Computed values

Calculations on M-NbNdO4 with DFT-r2SCAN yield a formation enthalpy of -3.4 eV atom⁻¹.
With r2SCAN+rVV10, against HSE06's band edges, we obtain for Li on Sb's site in Sb16Se21S3 (P-1) an energy of the defect's acceptor level (E_VBM = 0) of 0.37 eV and a depth of the deepest CTL from the closest band edge of 0.37 eV.
Calculations on trigonal Au2Pt (P-3m1, no. 164) with DFT-r2SCAN yield a calculated bandgap energy of 0.0 eV.
With r2SCAN+rVV10, we obtain for the (011) surface of Bi2SeS5 (Cmcm) (remark: perhaps lowered by a distortion) a specific surface energy of 0.2 J/m^2.
With DFT-r2SCAN, we obtain for the (110) facet of tetragonal Co2Fe (P4/mmm, no. 123) a DFT-r2SCAN H2O adsorption energy of -0.55 eV, a DFT-r2SCAN NH3 adsorption energy of -0.90 eV and a r²SCAN relative adsorption energy ΔΔE_ads(H2O − NH3) of 0.351 eV.
With DFT-r2SCAN, we obtain for WMn8Ni9Al18 (C2/m) a calculated bandgap energy of 0.0 eV.
Calculations on Ba4AgAuO6 (Cmcm) with DFT-r2SCAN yield a crystal density of 7.16 g/cm^3, an energy above the lowest-energy combination of other phases of -18 meV atom⁻¹ and a cohesive energy (E_coh) of 4.70 eV atom⁻¹.
With DFT-r2SCAN, we obtain for Mn8Fe24Si32C (R3) (no spin) a volume of 11 Å^3/atom.
With DFT-r2SCAN, we obtain for the (102) facet of tetragonal Ga2ZnSiP4 (I-42m, no. 121) an E_vac − E_VBM of 5.6 eV.
Calculations on Ba2TeBr2 (Pnma) with an estimate of Ce³⁺'s light (r2SCAN+U ΔSCF and a learned potential's force constants, scaled to measurement) yield an estimated photon energy of 5d → 4f emission from trivalent cerium of 2.84 eV.
With DFT-r2SCAN, we obtain for orthorhombic Sn4Tb3Li4 (Immm, no. 71) a volume of 22 Å^3/atom.
Calculations on the (110) facet of orthorhombic Sn2NiLa (Cmcm, no. 63) with DFT-r2SCAN yield an adsorption energy of intact H2 (r²SCAN) of -0.14 eV.
Calculations on the point defect H_{i} in hexagonal Al3Cu2Th (P6/mmm, no. 191) with DFT-r2SCAN yield a binding energy of a single interstitial H atom of -0.16 eV, a V(host + one H atom) − V(host) of 2.2 Å³ and a H-induced change in net cell magnetic moment (one atom added) of 0.00 Bohr magnetons.
Calculations on triclinic NbCuO3F (P-1, no. 2) with DFT-r2SCAN yield a formation enthalpy of -2.3 eV atom⁻¹.
Calculations on the (100) facet of cubic Cu20Tb3Sb11 (F-43m, no. 216) with DFT-r2SCAN yield a DFT-r2SCAN H2O adsorption energy of -1.01 eV, a DFT-r2SCAN NH3 adsorption energy of -1.17 eV and a r²SCAN relative adsorption energy ΔΔE_ads(H2O − NH3) of 0.157 eV.
Calculations on triclinic Sr2P2O7 (P-1, no. 2) with DFT-HSE06 yield a volume of 14 Å^3/atom. When Sr2P2O7 (Pna21) is measured, the volume is 14.42 Å³/atom (diffraction).
Calculations on triclinic WTe3O12 (P-1, no. 2) with DFT-r2SCAN yield a crystal density of 6.72 g/cm^3, an energy above the lowest-energy combination of other phases of 11 meV atom⁻¹ and a cohesive energy (E_coh) of 4.32 eV atom⁻¹.
With r2SCAN+rVV10, we obtain for the (001) facet of monoclinic MoCa3O6 (P21/c, no. 14) a specific surface energy of 1.2 J/m^2.
With DFT-r2SCAN, we obtain for the (013) facet of orthorhombic BeW2B (Amm2, no. 38) a specific surface energy of 3.6 J/m^2.
With DFT-r2SCAN, we obtain for cubic Ti2C (face: (1 0 0), rich: C) a (100) surface energy γ for the lowest-energy termination at the carbon-rich limit of 2.07 J/m^2 and a work function Φ of the lowest-energy (100) surface termination at the C-rich limit of 3.82 eV.
Calculations on monoclinic Al2Zn2S5 (P21, no. 4) with DFT-r2SCAN yield a formation enthalpy of -1.1 eV atom⁻¹.
With r2SCANh, we obtain for Mg15PbSn16P32 (I-4) a calculated bandgap energy of 1.1 eV.
With DFT-r2SCAN, we obtain for VRu4Si3 (Im-3m) a crystal density of 8.93 g/cm^3, an energy above the lowest-energy combination of other phases of 9 meV atom⁻¹, a cohesive energy (E_coh) of 6.13 eV atom⁻¹ and a density of states at the Fermi energy of 0.36 per eV per atom.
Calculations on orthorhombic Li2CsCl3 (Pbcn, no. 60) with DD-r2SCANH with spin-orbit coupling yield a bandgap difference (lowest direct − fundamental, DD-r2SCANH) of 0.00 eV.
Calculations on La7Ga16WO36 (Cm) with DFT-r2SCAN (remark: the magnetic order is undecided) yield a magnetic moment of 0.1 Bohr magnetons per atom.
Calculations on the (201) surface of Sm2Cu2Tl (P4/mbm) with DFT-r2SCAN yield an adsorption energy of intact H2O (r²SCAN) of -0.90 eV.
With derived from HSE06, and from the study of doping limits (r2SCAN, against HSE06's band edges), we obtain for tetragonal BeZn3O4 (I-42m, no. 121) a separation of the n-type and p-type Fermi-level pinning energies of 3.91 eV.
Calculations on monoclinic Zn3SeS2 (Cc, no. 9) with DFT-HSE06 yield a calculated min. direct gap of 2.99 eV and a calculated band-gap energy (incl. SOC) of 2.92 eV.
With r2SCAN+rVV10, we obtain for Ta4GeB (P4/mcc) a particle elongation (Gibbs–Wulff construction) of 1, a Wulff shape flatness of 1.031, an area fraction of the dominant facet family in the Wulff shape of 27 %, a weighted surface energy of the Wulff shape of 3.13 J/m^2, a nanoparticle formation energy (size 5 nm) of -0.180 eV atom⁻¹ and a particle sphericity from the Wulff construction of 0.97.
Calculations on orthorhombic HfSrO3 (Pnma, no. 62) with DFT-r2SCAN yield a shear modulus G of 97 GPa and a Young's modulus E of 243 GPa. When it is measured, the shear modulus is 87.9 GPa (orthorhombic perovskite, ceramic, 298 K, 91% dense, ultrasonic pulse-echo) and the Young's modulus is 194 GPa (perovskite).
Calculations on the (100) surface of Ba3VO5 (I4/mcm) with r2SCAN+U+rVV10 yield a specific surface energy of 0.9 J/m^2.
With r2SCAN+rVV10, we obtain for monoclinic Sc8Se3S4 (C2/m, no. 12) a volume of 20 Å^3/atom.